Computed values

[rSCAN] cubic PdCd (space group Pm-3m): volume = 17.0 Å3/atom [measured: PdCd (P4/mmm): volume = 16.64 Å³/atom (diffraction)]
[r2SCAN+D3(BJ)] triclinic C12H14Cl4N4O2Pt (space group P-1), pressurized to 1.5 GPa: volume = 10.1 Å3/atom [measured: C12H14Cl4N4O2Pt (P-1) at ambient pressure: volume = 11.39 Å³/atom (173 K, diffraction)]
[DFT-PBEsol] La3AsS3 (space group P21/m), +0.8% uniaxial strain along [001]: volume = 28.1 Å3/atom
[DFT-r2SCAN] Ba2CuO3 (space group Immm), +2.4% biaxial strain in the (001) plane: volume = 17.5 Å3/atom
[DFT-r2SCAN] laitakarite (Bi4Se3) (space group R-3m): volume = 31.7 Å3/atom [measured: volume = 30.08 Å³/atom (diffraction)]
[MACE-MPA-0 (machine-learned potential)] orthorhombic TiV2CrN4 (space group Cmmm): volume = 8.7 Å3/atom
[PBEsol+D3(BJ)] trigonal Ga2Al4P3As3 (space group P3m1): volume = 21.4 Å3/atom
[DFT-r2SCAN] monoclinic Y6As2SbBi3 (space group C2/m), pressurized to 1 GPa: volume = 28.4 Å3/atom
[PET-OMat-S (machine-learned potential)] CoNiCu4Al4 (space group Cm), +0.5% uniaxial strain along [001]: volume = 13.3 Å3/atom
[DFT-HSE06] BaBe2CdB2O6F2 (space group P-3): volume = 10.9 Å3/atom
[DFT-r2SCAN] monoclinic Mg2Pb3GeSn2Se8 (space group C2/m): volume = 26.0 Å3/atom
[DFT-HSE06] K2NiF4-type Ca2GeO4 (space group I4/mmm): volume = 11.7 Å3/atom [measured: Ca2GeO4 (Pnma): volume = 14.46 Å³/atom (295 K, diffraction)]
[SevenNet-0 (machine-learned potential)] Pd2AgCu2In (space group P3m1): volume = 15.7 Å3/atom
[PET-OMat-S+D3(BJ) (machine-learned potential)] cinnabar-type HgO, biaxial ε_∥ = -1.5%, (10-10) plane: volume = 16.5 Å3/atom [measured: unstrained HgO (Imm2): volume = 16.13 Å³/atom (diffraction)]
[DFT-PBEsol] In2Al3As4Sb (space group I-4m2): volume = 26.2 Å3/atom
[DFT-PBEsol] tetragonal AgAlSiTe4 (space group I-4), +1.6% uniaxial deformation along [001]: volume = 29.7 Å3/atom
[r2SCAN+D3(BJ)] trigonal ordered GaTe0.25Se0.5S0.25 (space group P3m1): volume = 25.2 Å3/atom
[SevenNet-l3i5+D3(BJ) (machine-learned potential)] triclinic AgCdInSe3 (space group P1), Cm configuration, 71% heteroatomic pairs: volume = 28.1 Å3/atom
[SevenNet-0 (machine-learned potential)] SrScAg2Ga2 (space group P-3m1), +2.25% uniaxial strain along [0001]: volume = 23.3 Å3/atom
[DFT-r2SCAN] trigonal AlB2N2P (space group P3m1): volume = 9.5 Å3/atom
[r2SCAN+D3(BJ)] monoclinic C3H6N6O5 (space group P21/c), pressurized to 6 GPa: volume = 7.9 Å3/atom [measured: C3H6N6O5 (P21/c) at ambient pressure: volume = 9.64 Å³/atom (173 K, diffraction)]
[DFT (LDA)] tetragonal Ir3Co4Pt (space group P4mm): volume = 12.1 Å3/atom
[GFN1-xTB (tight binding)] orthorhombic InAl2As3 (space group Imm2): volume = 22.8 Å3/atom
[r2SCAN+D3(BJ)] trigonal SbS (space group P-3m1): volume = 25.6 Å3/atom
[DFT-PBEsol] rhombohedral CsSbSeTe (space group R3m): volume = 34.8 Å3/atom
[DFT-PBEsol] tetragonal RbGeO (space group I4/mmm): volume = 25.7 Å3/atom
[DFT-PBEsol] Ti2VPd12 (space group I4/m): volume = 14.5 Å3/atom
[DFT-r2SCAN] trigonal MgCu5S5Se (space group P3m1), biaxial ε_∥ = +1.5%, (0001) plane: volume = 18.8 Å3/atom
[DFT-PBEsol] rhombohedral Pb3CdSnTe5 (space group R3m), R3m configuration, 21% heteroatomic pairs: volume = 31.6 Å3/atom
[DFT-r2SCAN] tetragonal PtLi8 (space group I4/mmm), biaxial ε_∥ = -2.4%, (001) plane (remark: doubtful): volume = 16.7 Å3/atom
[PET-OMat-S (machine-learned potential)] monoclinic W3CrO12 (space group Cm), pressurized to 15 GPa: volume = 13.1 Å3/atom
[PET-OMAD-S (machine-learned potential)] cubic GaSb (space group Pa-3), biaxial ε_∥ = -1.6%, (111) plane: volume = 25.5 Å3/atom